Calculated properties

r²SCAN+U gives monoclinic Fe3 O10 P2 (space group No. 14) a volume of 11.5 Å³/atom. DFT-r2SCAN gives Li2ZnGeO4 (space group Pc) a volume of 10.8 Å³/atom. DFT-r2SCAN predicts that hexagonal Al1 Mn1 Nd3 S7 (space group No. 173) has a volume of 22.2 Å³/atom. DFT-r2SCAN predicts that triclinic Ba2 F18 Zn7 (space group No. 2) has a volume of 12.6 Å³/atom. In experiments on Ba2 F18 Zn7 (P-1), the volume is 12.68 Å³/atom (diffraction). DFT-r2SCAN predicts that Sr2ScCrAsO3 (space group P4/nmm) has a volume of 16.7 Å³/atom. r²SCAN+U gives orthorhombic B1 Na2 O5 U1 (space group No. 63) a volume of 12.8 Å³/atom. r²SCAN+U+rVV10 predicts that monoclinic Br12 In4 Ti3 (space group No. 8) has a volume of 30.7 Å³/atom. DFT-r2SCAN predicts that hexagonal Cu1 S7 Sn1 Y3 (space group No. 173) has a volume of 21.4 Å³/atom. DFT-r2SCAN gives monoclinic Ba2 Cu1 Ga1 S4 (space group No. 11) a volume of 24.4 Å³/atom. DFT-r2SCAN gives orthorhombic O8 Ru1 Ti3 (space group No. 71) a volume of 10.5 Å³/atom. r²SCAN+rVV10 gives rhombohedral Cr1 Mo2 S4 Se2 (space group No. 160) a volume of 18.7 Å³/atom. DFT-r2SCAN gives hexagonal As3 Y1 Zn3 (space group No. 194) a volume of 21.3 Å³/atom. DFT-r2SCAN predicts that Na2MoO4 (space group Fd-3m) has a volume of 13.3 Å³/atom. When it is measured, the volume is 13.50 Å³/atom (298 K, diffraction). DFT-r2SCAN gives BaB6 (space group Pm-3m) a volume of 11.1 Å³/atom. Experimentally, it has a volume of 11.11 Å³/atom (diffraction). DFT-r2SCAN predicts that orthorhombic B2 H8 Li1 Rb1 (space group No. 36) has a volume of 10.4 Å³/atom. DFT-r2SCAN predicts that Ti8Se3 (space group C2/m) has a volume of 16.6 Å³/atom. Experiment gives it a volume of 16.65 Å³/atom (diffraction). r²SCAN+U gives ZnW2O6 (space group Cc) a volume of 11.8 Å³/atom. DFT-r2SCAN gives pyrochlore gadolinium hafnate a volume of 13.3 Å³/atom. DFT-r2SCAN predicts that triclinic discandium trisulfide (space group No. 2) has a volume of 21.5 Å³/atom. DFT-r2SCAN predicts that orthorhombic C4 Fe1 Sc3 (space group No. 71) has a volume of 11.2 Å³/atom. When it is measured, the volume is 11.16 Å³/atom (293 K, diffraction). DFT-r2SCAN gives tetragonal Cd1 Mg1 S2 (space group No. 115) a volume of 24.0 Å³/atom. r²SCAN+rVV10 gives tetragonal Hg1 Li1 O4 P1 (space group No. 113) a volume of 12.1 Å³/atom. In the lab, it shows a volume of 12.14 Å³/atom (293 K, diffraction). DFT-r2SCAN gives orthorhombic Cd1 O2 Zn1 (space group No. 31) a volume of 13.8 Å³/atom. DFT-r2SCAN predicts that monoclinic MgSO4·H2O (space group No. 15) has a volume of 9.9 Å³/atom. When it is measured, the volume is 9.85 Å³/atom (193 K, diffraction). r²SCAN+rVV10 gives triclinic Bi2 Ca1 F12 (space group No. 2) a volume of 14.7 Å³/atom. DFT-r2SCAN gives tetragonal Cu2 Si2 Yb1 (space group No. 139) a volume of 15.5 Å³/atom. r²SCAN+U gives triclinic strontium molybdenum trioxide (space group No. 2) a volume of 12.8 Å³/atom. DFT-r2SCAN predicts that cubic Al1 Fe2 Ge1 (space group No. 225) has a volume of 11.7 Å³/atom. r²SCAN+rVV10 gives triclinic TcH3C2O2Cl2 (space group No. 2) a volume of 13.4 Å³/atom. In the lab, it shows a volume of 13.77 Å³/atom (100 K, diffraction). r²SCAN+U predicts that orthorhombic Bi1 Fe1 O7 Y2 (space group No. 74) has a volume of 12.8 Å³/atom. r²SCAN+U gives RbNa7Co2O6 (space group C2/m) a volume of 15.6 Å³/atom. Experimentally, it has a volume of 15.90 Å³/atom (diffraction). r²SCAN+U gives ZnFeP2O7 (space group P-1) a volume of 11.1 Å³/atom.